{"compound": "AlVLi2O4", "space_group": "Pmmn, #59", "method": "HSE06 hybrid DFT", "largest spin moment on one atom [μB]": 1.464}
{"compound": "Ru2BiTiO6", "space_group": "R3, #146", "method": "PW91", "largest spin moment on one atom [μB]": 0.445}
{"compound": "KNaVF6", "space_group": "F-43m", "method": "DFT (PBEsol)", "largest spin moment on one atom [μB]": 0.953}
{"compound": "FeKSe2", "space_group": "C2/c, #15", "expt.": "ordered moment = 3 μB (powder, for Fe, neutron diffraction)", "method": "DFT (PBEsol)", "largest spin moment on one atom [μB]": 2.692}
{"compound": "CrCuOS", "space_group": "Pm, #6", "method": "DFT-LDA", "largest spin moment on one atom [μB]": 2.608}
{"compound": "NdOI", "space_group": "P4/nmm, #129", "method": "r2SCAN+D3(BJ)", "largest spin moment on one atom [μB]": 2.674}
{"compound": "(001)-oriented layered perovskite MnK2F4 surface", "system": "13.1 Å thick", "method": "DFT (PBEsol)", "largest spin moment on one atom [μB]": 4.107}
{"compound": "CrPS4", "space_group": "C2/m, #12", "expt.": "ordered moment = 2.8 μB (for Cr, 3 K, neutron powder diffraction)", "method": "HSE06 hybrid DFT", "largest spin moment on one atom [μB]": 3.061}
{"compound": "CoLiF4", "space_group": "P21/c, #14", "expt.": "ordered moment = 3.62 μB (for Co, at 2 K, by neutron diffraction, on a powder)", "method": "r2SCAN meta-GGA", "remark": "not the ground state", "largest spin moment on one atom [μB]": 3.054}
{"compound": "VSe2", "space_group": "P-3m1", "system": "under +1.5% of biaxial strain in the (0001) plane", "method": "HSE06 hybrid DFT", "largest spin moment on one atom [μB]": 1.447}
{"compound": "MoZrHf2O8", "space_group": "Amm2, #38", "method": "DFT (PBE)", "largest spin moment on one atom [μB]": 1.698}
{"compound": "Bi2MnTe4", "space_group": "R-3m, #166", "system": "nanosheet, 1 monolayer", "method": "LDA (VWN)", "largest spin moment on one atom [μB]": 4.237}
{"compound": "AuCrO2", "space_group": "C2/m", "method": "DFT (PBE)", "largest spin moment on one atom [μB]": 2.906}
{"compound": "LaNdZr2O7", "space_group": "Imma", "method": "DFT (PBEsol)", "largest spin moment on one atom [μB]": 2.830, "energy of mixing from Nd2Zr2O7 and La2Zr2O7 in the Fd-3m structure [meV/atom]": 1.519}
{"compound": "VMn2PO7", "space_group": "Cm, #8", "method": "DFT (PBEsol)", "largest spin moment on one atom [μB]": 3.781, "energy of mixing from Mn2V2O7 and Mn2P2O7 in the C2/m structure [meV/atom]": -19.01}
{"compound": "NaNdS2", "space_group": "R-3m", "method": "DFT (PBE)", "largest spin moment on one atom [μB]": 3.017}
{"compound": "(110)-oriented V2Mn2O7 surface", "space_group": "C2/m, #12", "system": "10.0 Å thick", "method": "DFT (PBEsol)", "largest spin moment on one atom [μB]": 3.807}
{"compound": "MgCNi3", "space_group": "Pm-3m, #221", "method": "r2SCAN meta-GGA", "largest spin moment on one atom [μB]": 0.164}
{"compound": "calcite-type FeBO3", "expt.": "ordered moment = 4.7 μB (for Fe, 77 K)", "method": "DFT (PBEsol)", "largest spin moment on one atom [μB]": 3.804}
{"compound": "kesterite-type ZnCu2GeTe4", "system": "Ge_Zn^× defect, +0.8% biaxial strain in the (001) plane, 40-atom supercell", "method": "HSE06 hybrid DFT", "largest spin moment on one atom [μB]": 0.000}
{"compound": "(11-20)-oriented Zn4MnSe5 surface", "space_group": "R3m, #160", "system": "8.2 Å thick", "method": "r2SCAN meta-GGA", "largest spin moment on one atom [μB]": 4.324}
{"compound": "Ag2ReCl6", "space_group": "R-3, #148", "method": "DFT (PBEsol)", "largest spin moment on one atom [μB]": 2.413}